{"compound": "hexagonal Gd2O3", "system": "+3.38% shear strain between [1-100] and [0001]", "method": "DD-r2SCANH", "largest on-site spin moment [Bohr magnetons]": 6.935}
{"compound": "Mg2AlB6", "space_group": "R-3m, rhombohedral", "method": "DFT-r2SCAN", "formation energy per atom [eV per atom]": -0.2}
{"compound": "K2YInO4", "space_group": "P2/m, monoclinic", "method": "r2SCAN+D3(BJ)", "formation energy per atom [eV per atom]": -2.5}
{"compound": "CaCu3Si", "space_group": "I4mm", "method": "DFT-r2SCAN", "mean atomic volume [A^3/atom]": 16}
{"compound": "SiGe3", "space_group": "R3m", "system": "+3% biaxial strain in the (0001) plane", "method": "DFT (LDA)", "elastic strain energy [meV atom⁻¹]": 21.09, "average in-plane stress (σxx + σyy)/2 (tensile > 0) [GPa]": 4.831}
{"compound": "AlNbO4", "space_group": "Cmmm, orthorhombic", "method": "DFT-HSE06", "mean atomic volume [A^3/atom]": 10}
{"compound": "K2SrSnS4", "space_group": "I-42m, tetragonal", "system": "-3% biaxial strain in the (001) plane", "method": "DD-PBE0", "calculated direct gap Eg,dir [eV]": 4.042}
{"compound": "Hg3PbS4", "space_group": "P-43m", "method": "DFT (LDA)", "electron effective mass [m_e]": 0.45}
{"compound": "B3AlN3As", "space_group": "Amm2, orthorhombic", "system": "at 1.5 GPa", "method": "DFT-HSE06", "mean atomic volume [A^3/atom]": 9}
{"compound": "ordered Ga0.5In0.5AlO3", "space_group": "P-3m1, trigonal", "method": "mBEEF", "calculated energy gap [eV]": 3.5}
{"compound": "Zr2Se", "space_group": "P63/mmc, hexagonal", "method": "HISS", "mean atomic volume [A^3/atom]": 22, "experimental value": "Zr2Se (Pnnm): volume 19.91 Å³/atom (diffraction)"}
{"compound": "Sr6As3I2Cl", "space_group": "C2/m, monoclinic", "method": "MACE-MPA-0 (machine-learned potential)", "formation energy per atom [eV per atom]": -1.6}
{"compound": "AlB2-type NbB2", "space_group": "P6/mmm, hexagonal", "method": "DFT-HSE06", "remark": "doubtful: it includes the strain energy of another functional's geometry", "formation energy per atom [eV per atom]": -0.8, "experimental value": "formation enthalpy -180 kJ/mol (give or take 0.016, one of five measurements, from −0.60 to −0.85 eV, at 298 K)"}
{"compound": "Ca2MgGa3", "space_group": "R-3m, rhombohedral", "method": "DFT-HSE06", "incompressibility [GPa]": 44}
{"compound": "enargite-type Cu3PS4", "system": "+1.6% biaxial strain in the (001) plane", "method": "DFT-PBEsol", "calculated energy gap [eV]": 0.9}
{"compound": "Ca4CoCuAg2N2", "space_group": "I4/mmm, tetragonal", "system": "on the lattice of Sr4CoCuAg2N2", "method": "DFT (LDA)", "DOS within ~0.2 eV of EF [states/eV per atom]": 0.573, "spin polarization near the Fermi level [%]": -14.99, "largest on-site spin moment [Bohr magnetons]": 0.762}
{"compound": "Pb3CdSe2Te2", "space_group": "R3m, rhombohedral", "method": "PET-MAD-S 1.6 (machine-learned potential)", "remark": "without LO-TO splitting", "maximum zone-center phonon frequency (no LO-TO splitting) [cm^-1]": 147}
{"compound": "BaZnAsH", "space_group": "P3m1", "method": "DFT-PBEsol", "formation energy per atom [eV per atom]": -0.7}
{"compound": "cubic perovskite BaMoO3", "space_group": "Pm-3m, cubic", "system": "+1% uniaxial strain along [001], other dimensions held", "method": "HSE12s", "remark": "without LO-TO splitting", "maximum zone-center phonon frequency (no LO-TO splitting) [cm^-1]": 545}
{"compound": "Ti6Ga2C", "space_group": "P4/mmm, tetragonal", "method": "DFT-r2SCAN", "mean atomic volume [A^3/atom]": 15}
{"compound": "YGa", "space_group": "Cmcm, orthorhombic", "method": "r2SCAN+D3(BJ)-ATM", "DOS within ~0.2 eV of EF [states/eV per atom]": 0.740, "mean Fermi speed [10⁵ m/s]": 3.100}
{"compound": "double perovskite Ba2ScNbO6", "space_group": "Fm-3m, cubic", "method": "HSE06+BSE", "lowest direct exciton binding energy [eV]": 0.518, "BSE refractive index at 589 nm": 2.330}
{"compound": "KVCl6", "space_group": "R-3, rhombohedral", "method": "DFT (LDA)", "incompressibility [GPa]": 26}
{"compound": "KFePb2O6", "space_group": "R3, rhombohedral", "method": "r2SCAN+rVV10", "remark": "not the ground state", "largest on-site spin moment [Bohr magnetons]": 2.388}